Computed values

Compound & Space group & System & Theory & Remark & Highest Γ-point phonon frequency [cm-1] & expt. \\
\hline
AlSbTeZn & R3m & - & PBEsol & without LO-TO splitting & 320 & - \\
Br$_{2}$IRb & R-3m & with the lattice vectors of CsIBr$_{2}$ & r2SCAN & without LO-TO splitting & 161 & - \\
O$_{3}$SiSr & R-3 & - & rigid-ion Morse (force field) & without LO-TO splitting & 878 & - \\
HgMgSb$_{4}$Si$_{2}$ & I-4 & - & r2SCAN & without LO-TO splitting & 336 & - \\
hafnium ruthenium antimonide (HfRu$_{2}$Sb$_{2}$) & I4/mmm & - & HSE06 & without LO-TO splitting & 288 & - \\
Hg$_{4}$SSe$_{2}$Te & C2/m & - & PET-OMAD-S (machine-learned potential) & without LO-TO splitting & 176 & - \\
MgCd2ZnTe4 & R3m & - & PBEsol & without LO-TO splitting & 267 & - \\
zinc-blende GaAs & F-43m & - & r2SCAN & without LO-TO splitting & 265 & highest zone-centre phonon = 267.5 cm⁻¹ (zone-centre TO phonon) \\